First-principles data

1. γ-gallium monoselenide (R3m), ultrathin sheet, 2-layer slab: LDA+SOC calculated smallest direct gap 1.429 eV [experimental value: GaSe (R3m): band gap 3.5 eV (film, doped, 1 layer, 77 K, Scanning tunnelling spectroscopy)]